Simulation summary

## Y2C in Cmcm
r²SCAN+SOC results
volume per atom: 23.6 Å³/atom
lab value: Y2C (R-3m): volume = 22.71 Å³/atom (diffraction)

## TiSnSe4 in P-3m1, trigonal
r²SCAN+D3(BJ) results
volume per atom: 24.2 Å³/atom

## Sc2InYN4 in Cm
DFT-PBEsol results
effective mass of electrons: 0.41 m_0

## ordered Mg0.25Cd0.75Se in R3m, rhombohedral
DFT-PBEsol results
remark: without LO-TO splitting
highest optical phonon frequency at Γ: 291 cm-1

## Cd2SiS4 in I-42m, +1% uniaxial strain along [100]
DFT-PBEsol results
elastic strain energy: 0.220 meV per atom
tension-positive uniaxial stress: 0.297 GPa

## ordered ZnS0.4Se0.4Te0.2 in R3m, rhombohedral
DFT-PBEsol results
remark: doubtful
c-axis phonon thermal conductivity κ_ph at T = 300 K: 6.271 W/(m K)

## Ti4GaSn in P-6m2, hexagonal, -4.5% biaxial strain parallel to (11-20), zero out-of-plane strain
DFT (r2SCAN) results
remark: without LO-TO splitting
highest optical phonon frequency at Γ: 369 cm-1

## ScTi3Ag4 in I4mm, tetragonal
AM05 results
near-Fermi-level density of states (DOS, window half-width ≈ 0.2 eV): 0.705 states/eV per atom

## Sr2IrZnC in P4/mmm, tetragonal
DFT (r2SCAN) results
near-Fermi-level density of states (DOS, window half-width ≈ 0.2 eV): 0.466 states/eV per atom
Drude plasma energy ħω_p averaged over directions: 4.453 eV
bare in-plane plasma frequency ω_p,ab: 3.324 eV
free-carrier plasma energy in the c direction: 6.114 eV
direction-averaged ρλ: 16.24 10⁻¹⁶ Ω m²
in-plane ρλ product: 24.85 10⁻¹⁶ Ω m²

## Si5CGe4 in R3m, -2% uniaxial strain along [0001]
DFT (r2SCAN) results
near-Fermi-level density of states (DOS, window half-width ≈ 0.2 eV): 0.051 states/eV per atom
elastic strain energy: 5.111 meV per atom
tension-positive uniaxial stress: -4.287 GPa

## ordered Sc2P0.5As0.5Bi in P2/m, monoclinic
DFT (r2SCAN) results
formation energy from the elements: -1.23 eV per atom

## MoRu7 in Cmm2, orthorhombic
DFT-PBEsol results
electrical resistivity at 300 K: 13.9 uOhm cm

## Ag2CuAl3 in Pm, monoclinic
hybrid DFT (HSE06) results
near-Fermi-level density of states (DOS, window half-width ≈ 0.2 eV): 0.242 states/eV per atom

## CaZn2AlSi in Imm2, orthorhombic
r²SCAN-L results
volume per atom: 18.1 Å³/atom

## o-hafnium oxide in Pca21, orthorhombic, under biaxial strain of -3% in the (001) plane
HSE06+BSE results
n(589 nm) with excitonic effects: 2.258
lab value: unstrained HfO2 (phase not stated): refractive index = 1.95 (infrared)

## ordered Mg0.5Cd2.5Zn2Sn in I4/mmm, tetragonal
DFT-PBEsol results
formation energy from the elements: 0.05 eV per atom

## MnFeZn2 in Fm-3m, cubic
DFT-PBEsol results
remark: doubtful: the cell is unstable against strain in DFT
second-order elastic constant C11: 139.4 GPa
second-order elastic constant C12: 159.4 GPa
second-order elastic constant C44: 123.6 GPa

## AgPd in P3m1, trigonal
DFT (r2SCAN) results
ρ_ph(300 K) in the ab plane: 5.601 uOhm cm
c-axis electron-phonon resistivity at 300 K: 5.798 uOhm cm
electron-phonon coupling strength λ: 0.172
electron mean free path λ (300 K): 22.16 nm

## RbMgCuSe2 in Cmme, orthorhombic
MS-B86bl results
volume per atom: 29.0 Å³/atom

## ScVO4 in P2/c, at 6 GPa
DFT (LDA) results
computed bandgap: 1.81 eV
lab value: ScVO4 (I41/amd) at ambient pressure: optical gap = 3.49 eV (77 K, lowest band of the luminescence excitation spectrum)

## Ba3Ca in P4/mmm
DFT-PBEsol results
volume per atom: 53.4 Å³/atom

## TaW4N5 in Amm2, orthorhombic
OFR2 results
formation energy from the elements: -0.51 eV per atom

## LuRu3B in Pm-3m, cubic
hybrid DFT (HSE06) results
near-Fermi-level density of states (DOS, window half-width ≈ 0.2 eV): 0.744 states/eV per atom
isotropic shear modulus μ (Hill approximation): 124.3 GPa
isotropic Young's modulus in the Voigt–Reuss–Hill (VRH) scheme: 314.1 GPa
second-order elastic constant C11: 425.2 GPa
second-order elastic constant C12: 119.6 GPa
second-order elastic constant C44: 108.2 GPa

## beryllium oxide in P42/mnm, tetragonal, uniaxial strain ε = -1% along [001]
DFT (r2SCAN) results
mean ε_trans: 0.232 %